r²SCAN predicts that rocksalt CaTe (space group Fm-3m, no. 225) (+2% uniaxial strain along [001], other dimensions held) has a strain energy per atom of 3.276 meV atom⁻¹ and an axial stress under uniaxial loading (tensile positive) of 1.600 GPa.

r²SCAN predicts that titanium telluride (Ti2Te3) (space group P-31c, no. 163) (-0.8% uniaxial strain along [0001]) has a length of lattice vector a of 6.812 angstrom, a c lattice constant of 12.57 angstrom, a density ρ of 6.291 g/cm3, a mean nearest-neighbor separation of 2.779 angstrom, a smallest first-neighbour distance of titanium of 2.777 angstrom and a longest Ti–X distance (X = first-shell neighbor) of 3.020 angstrom.

LDA predicts that yttrium scandium indium nitride (Y6ScInN8) (space group C2/m, no. 12) has a smallest first-neighbour distance of nitrogen of 2.295 angstrom and a longest N–X distance (X = first-shell neighbor) of 2.413 angstrom.

HSE06@PBE predicts that ordered AlP0.5As0.5 (space group P3m1, no. 156) (-0.75% biaxial strain in the (0001) plane) has a computed electronic band gap of 2.0 eV.

rev-vdW-DF2 gives Hf2S2SeTe (space group Cm) a V/N of 25 Å³/atom.

GGA-PBE gives a two-dimensional crystal of TiSeTe (remark: doubtful) an electron affinity of 5.1 eV.

PBE+D3 gives SiO2 (space group Ima2, no. 46) (+1% biaxial strain in the (001) plane) (remark: doubtful) a mh* (harmonic average over directions) of 3.663 m_e.

LDA predicts that hexagonal CdTe has a V/N of 33 Å³/atom. As measured, CdTe (F-43m) has a volume of 34.01 Å³/atom (diffraction).

MACE-MPA-0 (machine-learned potential) predicts that TaSi2C3 (space group P3m1, no. 156) (+0.5% biaxial strain in the (11-20) plane) has a strain energy per atom of 0.675 meV atom⁻¹ and a mean in-plane stress σ∥ (positive = tensile) of 1.843 GPa.

GGA-PBE predicts that scandium indium aluminum nitride (Sc2InAlN4) (space group Cm, no. 8) has a V/N of 11 Å³/atom.

GGA-PBEsol predicts that NaPF6 (space group R-3, no. 148) has a stiffness matrix element C33 of 27.78 GPa, a stiffness matrix element C44 of 16.56 GPa, an isotropic aggregate VP of 2.859 km/s, an aggregate shear-wave velocity VS of 1.857 km/s and a Debye temperature from elastic wave velocities of 256.6 K.

PBEsol+D3 gives a two-dimensional crystal of ordered In0.5Ga0.5S (remark: doubtful) an electron affinity of 4.6 eV.

MACE-MPA-0 (machine-learned potential) predicts that niobium titanium oxide (NbTi3O8) (space group Pmm2, no. 25) (+4.5% biaxial strain in the (100) plane, other dimensions held) has a strain energy per atom of 45.70 meV atom⁻¹ and a mean in-plane stress σ∥ (positive = tensile) of 8.578 GPa.

GGA-PBEsol predicts that L12 TaRh3 has a V/N of 14 Å³/atom. Experimentally, TaRh3 (Pm-3m) has a volume of 14.38 Å³/atom (diffraction).

r²SCAN gives GeO2 (space group Pccn, no. 56) (+4.5% biaxial strain in the (001) plane) a computed Eg (direct) of 3.402 eV. Experimentally, unstrained GeO2 (rutile, P42/mnm) has a band gap of 4.68 eV (10 K, optical absorption).

r²SCAN gives half-Heusler ScNiSb (remark: without LO-TO splitting) a highest Γ-point phonon frequency of 244 cm⁻¹.

GGA-PBEsol gives MgLi6Zn (space group P4/mmm) (on the lattice of MgAg6Zn) a mean density of states in a window of roughly ±0.2 eV centred on EF of 0.397 states/eV per atom.

GGA-PBE predicts that ordered Ge0.25Si0.75 (space group Pm, no. 6) (-1.5% biaxial strain in the (001) plane) has a me* of 0.33 m_e.

GGA-PBEsol predicts that a two-dimensional crystal of Bi4Sb2Te9 has a computed Eg (direct) of 1.091 eV.

HSE predicts that barium titanium tin oxide (Ba2TiSnO6) (space group P4/mmm, no. 123) has a computed electronic band gap of 3.2 eV.

LAK predicts that ThTi2O6 (space group C2/m) (+2% uniaxial strain along [001]) has a computed electronic band gap of 3.6 eV.

GGA-PBE gives antifluorite Na2Se (space group Fm-3m, no. 225) (+2% uniaxial strain along [001], other dimensions held) a strain energy per atom of 0.905 meV atom⁻¹ and an axial stress under uniaxial loading (tensile positive) of 0.878 GPa.

GLLB-SC gives a sheet of SnSe2 a computed electronic band gap of 1.6 eV.

rev-vdW-DF2 predicts that GeAs2S2Te2 (space group R3m, no. 160) (remark: doubtful: the gap is so narrow that the bands may be crossed or inverted) has a computed electronic band gap of 0.1 eV.